[DFT-PBE] Ca₂TiSnO₆ (space group P4/mmm): volume = 12.6 Å³ per atom
[GLLB-SC] SnGe₄Te₅ (space group Cm), +2.4% equibiaxial strain in (001) (remark: doubtful: the k-points may have missed a band edge, or a crossing of bands): orientationally averaged effective hole mass (harmonic average) = 0.137 m_e
[HSE06@PBE] Na₃NbO₈ (space group I-42m): calculated direct band gap = 5.121 eV
[rev-vdW-DF2] NbPtSe4 (space group P21/m): Nb-site bond length averaged over the 6 nearest neighbours = 2.626 Å
[GFN1-xTB (tight binding)] TaW₃Se₈ (space group Imm2): calculated energy gap = 0.00 eV
[GFN1-xTB (tight binding)] α-Si₃N₄, -0.5% equibiaxial strain in (0001): volume = 11.4 Å³ per atom [expt.: unstrained Si3N4 (P31c): volume = 10.49 Å³/atom (diffraction)]
[DFT (r2SCAN)] SnPbZrTiO6 (space group Imm2), -2.4% biaxial strain in the (001) plane: volume = 13.9 Å³ per atom
[MS2] CdHgSSe (space group Pmm2), +3.6% equibiaxial strain in (001): volume = 27.7 Å³ per atom